In experiments on YSi (Cmcm), a = 4.251, b = 10.526, c = 3.826 Å (on the paper's own axes) and the density is 4.53 g/cm³ (X-ray). We ran PBE on CrB-type yttrium monosilicide [Cmcm] and found that its unit-cell parameter a is 4.277 Å, its lattice parameter b is 10.55 Å, its lattice parameter c is 3.838 Å, its density is 4.486 g cm⁻³, its average distance from each atom to its closest neighbor is 2.729 Å and its shortest interatomic distance is 2.506 Å. When the neutral point defect S_{i} in tetragonal cadmium sulfide [I4/mmm] (biaxially strained by +3% in the (001) plane, cell of 32 atoms) is calculated with PBEsol, the maximum change in position of a host atom is 0.980 Å.